First-principles data

crystal; space group; case; lab value; functional; remark; result
zinc-blende mercury telluride; -; uniaxial strain ∥ [110]: -0.8%; unstrained HgTe (F-43m): band gap 0.0 eV (300 K); TASK; -; computed energy band gap 0.00 eV
Cu2SeTe; -; sheet; -; HSE06; -; computed energy band gap 0.00 eV
tetragonal KLaTi2O6; P4/mmm, tetragonal; -; -; MACE-MPA-0+D3(BJ) (machine-learned potential); -; formation energy from the elements -3.29 eV per atom
InB5N6; P-6m2; -; -; r²SCAN+D3(BJ); -; V/N 11.2 Å^3/atom
hexagonal HoB2 (holmium diboride); P6/mmm, hexagonal; -; -; MACE-MPA-0 (machine-learned potential); -; "second-order elastic constant C44 132.6 GPa; ν (Hill average) 0.164; vL (polycrystal) 6.517 km/s; polycrystalline transverse sound velocity 4.133 km/s; Debye temperature from elastic constants 596.3 K"
CuAu-ordered Ga0.5Al0.5N; -; -; Ga0.5Al0.5N (alloy, P63mc): electronic permittivity 4.4 (film, in the basal plane, infrared ellipsometry); GGA-PBE; -; "minimum optical phonon frequency ω_min at the Γ point (imaginary modes negative) 249.9 cm⁻¹; average electronic part of the relative permittivity 5.227; n_avg (long-wavelength limit, mean over directions) 2.286; linear birefringence (e-ray index minus o-ray index) -0.007"
MgRu6As2P2; Amm2; +2% biaxial strain in the (001) plane, other dimensions held; -; GGA-PBE; -; "DOS within ~0.4 eV of EF 0.674 states/eV per atom; E(ε) − E(0) 15.53 meV atom⁻¹; average in-plane normal stress (+ tensile, − compressive) 8.387 GPa"
tetragonal Pb2PdHgO4; P4/mmm, tetragonal; at the lattice parameters of Ba2PdHgO4; -; GGA-PBE; doubtful; DOS within ~0.2 eV of EF 0.215 states/eV per atom
trigonal Sn5Si7; P3m1, trigonal; -1.6% biaxial strain parallel to (10-10); -; LDA; -; V/N 24.2 Å^3/atom
trigonal HfSiC2; P3m1, trigonal; +1.5% biaxial strain parallel to (0001); -; GLLB-SC; -; computed energy band gap 1.64 eV
orthorhombic Cu3CSe; Amm2, orthorhombic; +1.6% axial strain along [010] at fixed cross-section; -; GGA-PBE; -; "DOS within ~0.2 eV of EF 0.509 states/eV per atom; E(ε) − E(0) 1.432 meV atom⁻¹; applied uniaxial stress (σ > 0 for tension) 2.135 GPa"
tetragonal ordered Hf0.25Zr0.75O2; P-4m2, tetragonal; -; -; r²SCAN+rVV10; doubtful; mh* (harmonic average over directions) 1.617 m_e
rhombohedral GeSb2Se4; R3m, rhombohedral; -; -; r²SCAN+rVV10; doubtful: the gap is so narrow that the bands may be inverted; mh* (harmonic average over directions) 0.188 m_e
tetragonal AgTl; P4/mmm, tetragonal; -; -; LDA; -; V/N 20.7 Å^3/atom
LiI; P63mc; +2.4% biaxial strain in the (0001) plane, other dimensions held; LiI (P63mc): optical gap 6.12 eV (film, exciton spectrum); GGA-PBE; -; computed energy band gap 4.23 eV
TiWAl; Fmm2; -2.4% uniaxial strain along [010]; -; GGA-PBEsol; -; "unit cell dimension a 4.626 Å; lattice constant b 13.63 Å; unit-cell parameter c 8.834 Å; ρ 9.256 g/cm^3; nearest-neighbor distance averaged over all atoms 2.653 Å; shortest Ti nearest-neighbour distance 2.656 Å"
tetragonal LiAg2SbI6; P4/m, tetragonal; -; -; GGA-PBE; -; V/N 38.5 Å^3/atom
monoclinic NbW2PdSi5; Cm, monoclinic; -; -; PET-OMat-S (machine-learned potential); without LO-TO splitting; top zone-centre optical mode 401 cm⁻¹
TiVO4; Pc; -2.25% uniaxial strain along [010]; -; GGA-PBE; -; "DOS within ~0.4 eV of EF 0.355 states/eV per atom; DOS spin polarization near EF 92.09 %; largest atomic spin magnetic moment 0.913 μ_B"
BaSrTi2O6; I4mm; +1.5% uniaxial strain along [100]; -; GGA-PBEsol; -; "E(ε) − E(0) 2.227 meV atom⁻¹; applied uniaxial stress (σ > 0 for tension) 4.056 GPa"
Hf5CN4; R-3m; -; -; MACE-MPA-0 (machine-learned potential); -; "second-order elastic constant C44 161.0 GPa; ν (Hill average) 0.268; vL (polycrystal) 5.921 km/s; polycrystalline transverse sound velocity 3.335 km/s; Debye temperature from elastic constants 485.2 K"
Sr2HfNbO6; P4/mmm; -; -; GGA-PBEsol; -; formation energy from the elements -3.13 eV per atom
CrN; I4/mmm; +0.5% biaxial strain in the (001) plane; -; GGA-PBEsol; doubtful; DOS within ~0.4 eV of EF 0.628 states/eV per atom
In5GaSe6; -; 2D sheet, in-plane εxx = εyy = +2.4%; -; HSE06@PBE; -; IP 6.28 eV